Calculated properties

compound; space group; system; measured; functional; remark; result
rhombohedral MgVI4; No. 166; -; -; PET-OMat-S+D3(BJ) (machine-learned potential); -; "shear modulus (Hill average) 10.85 GPa; Young's modulus (Hill average) 27.56 GPa; elastic constant C11 58.95 GPa; elastic constant C12 13.43 GPa; elastic constant C13 6.17 GPa; elastic constant C33 26.42 GPa"
monoclinic Ca2Au2Ag2SiGe3; No. 5; -; -; PET-MAD-S 1.6 (machine-learned potential); -; volume 20 Å³ per atom
cubic LiCo2Si; No. 225; -; -; MACE-MPA-0 (machine-learned potential); without LO-TO splitting; highest zone-center phonon frequency 467 cm⁻¹
monoclinic lutetium hafnate; No. 12; -; -; r²SCAN+D3(BJ)-ATM; -; static dielectric constant 10
monoclinic Cu2Al2SeS3; No. 5; +2% [010] uniaxial strain; -; PET-OMAD-S (machine-learned potential); without LO-TO splitting; highest zone-center phonon frequency 423 cm⁻¹
χ-WCo3; -; -2% biaxial strain parallel to (0001); -; r2SCAN; -; "density of states within about 0.2 eV of the Fermi level 0.570 states/eV per atom; spin polarisation near the Fermi level 13.32 %; largest spin moment on one atom 0.742 μB; energy relative to the unstrained cell 19.27 meV/atom; mean in-plane stress, positive in tension -14.27 GPa"
Ta3W2Mo; P3m1; -; -; MS2; -; volume 16 Å³ per atom
monoclinic Y4ZrNbZn6; No. 12; -; -; SevenNet-l3i5 (machine-learned potential); -; lowest optical phonon at the zone centre (negative if imaginary) 60.81 cm⁻¹
cubic ScGaF6; No. 225; -; -; SOGGA11; -; formation energy -3.1 eV per atom
Cs2Rb2IBr3; Cm; -; -; HSE06; -; calculated band gap 4.8 eV
MgHgS2; C2/m; -; -; RS-DDH; -; calculated band gap 2.9 eV
orthorhombic Rh2CdHg3; No. 65; +3% axial strain along [010] at fixed cross-section; -; SOGGA11; -; calculated band gap 0.0 eV
3R-niobium(IV) sulfide; -; -; highest zone-centre phonon = 450 cm⁻¹ (3-layer polytype, Raman spectroscopy); optB88-vdW; without LO-TO splitting; highest zone-center phonon frequency 376 cm⁻¹
trigonal Zr2TaVN4; No. 156; -; -; PBEsol; -; formation energy -1.5 eV per atom
tetragonal CuSnAs2; No. 122; -; -; r2SCAN; -; "density of states within about 0.4 eV of the Fermi level 0.451 states/eV per atom; highest zone-centre vibration of the computed cell 234.2 cm⁻¹"
tetragonal LiAgGa2Te4; No. 82; +2.4% [110] uniaxial strain; -; HSE06; -; volume 31 Å³ per atom
monoclinic BiSbSTeSe; No. 8; +2% biaxial strain parallel to (100); -; r²SCAN+D3(BJ); -; "energy relative to the unstrained cell 5.119 meV/atom; mean in-plane stress, positive in tension 1.325 GPa"
trigonal ZrNbVN3; No. 164; -; -; PBEsol; -; resistivity at 300 K 33 μΩ cm
trigonal SnPb5S6; No. 162; -; -; WC; -; calculated band gap 0.0 eV
cubic gallium(II) oxide; No. 216; -; -; SCAN; -; formation energy -1.1 eV per atom
orthorhombic Cs3RbBr3I; No. 38; -; -; DD-PBE0; -; calculated band gap 6.8 eV
cubic Cu3AgBr4; No. 215; -; -; r2SCAN; -; "hole mass (harmonic mean over directions) 0.674 m_e; energy of mixing from CuBr and AgBr in the F-43m structure 9.388 meV/atom"
trigonal SnGe; No. 164; at p = 4 GPa; -; vdW-DF3-opt1; -; "density of states within about 0.2 eV of the Fermi level 0.231 states/eV per atom; mean Fermi velocity 4.923 10⁵ m/s"
tetragonal LaLuNb2O8; No. 82; in the LaScNb2O8 lattice; -; DD-RSH-CAM; -; calculated band gap 6.9 eV